{"formula": "Co₃In₂O₈", "sg": "C2/m, no. 12", "case": "compare: mixture", "xc": "RPBE", "GGA-RPBE energy gap [eV]": 0.00}
{"formula": "Zr₂Rh₃Pd₃", "sg": "Pmmm, no. 47", "case": "compare: mixture", "xc": "RPBE", "GGA-RPBE energy gap [eV]": 0.00}
{"formula": "Sc5MgIn3", "sg": "P63/mcm", "case": "compare: elements", "xc": "RPBE", "GGA-RPBE energy gap [eV]": 0.00}
{"formula": "Ni3Si4", "sg": "R-3m", "case": "compare: mixture", "xc": "RPBE", "GGA-RPBE energy gap [eV]": 0.00}
{"formula": "monoclinic CoGe", "case": "compare: structure", "xc": "RPBE", "GGA-RPBE energy gap [eV]": 0.00, "observed": "CoGe (P213): band gap 0 eV (metallic, no gap)"}
{"formula": "Y₂Ni₃Rh", "sg": "R3̄m, no. 166", "case": "compare: elements", "xc": "RPBE", "GGA-RPBE energy gap [eV]": 0.00}
{"formula": "Ti5Ge4", "sg": "Pnma", "case": "compare: mixture", "xc": "RPBE", "GGA-RPBE energy gap [eV]": 0.00}
{"formula": "ZrPdSb", "sg": "Pnma, no. 62", "case": "compare: mixture", "xc": "RPBE", "GGA-RPBE energy gap [eV]": 0.00}